Calculations on palladium(II) selenide (space group #194) with DFT (PBEsol) yield a volume of 17.8 Å³/atom. Experimentally, PdSe (P42/mbc) has a volume of 19.50 Å³/atom (153 K, diffraction).

Calculations on ScInN2 (space group #164) (uniaxially strained by +1.2% along [0001]) with DFT (PBE) yield a volume of 12.4 Å³/atom.

Calculations on orthorhombic BaI2 (space group Pnma) with r2SCAN meta-GGA yield a volume of 43.2 Å³/atom. As measured, it has a volume of 42.18 Å³/atom (diffraction).

With DFT-LDA, we obtain for InGaPAs (space group #156) a volume of 23.5 Å³/atom.

With DFT (PBE), we obtain for LaNiAl (space group #189) a volume of 20.3 Å³/atom.

With DFT (PBE), we obtain for body-centered cubic nickel a volume of 11.0 Å³/atom. Measurements on Ni (Fm-3m) find a volume of 10.94 Å³/atom (293 K, diffraction).

With DFT (PBEsol), we obtain for TiVO4 (space group #65) ((010) biaxial strain, ε = -0.5%) a volume of 9.9 Å³/atom.

Calculations on Sn2CSi5 (space group #35) (uniaxially strained by -0.75% along [010]) with DFT (PBE) yield a volume of 20.7 Å³/atom.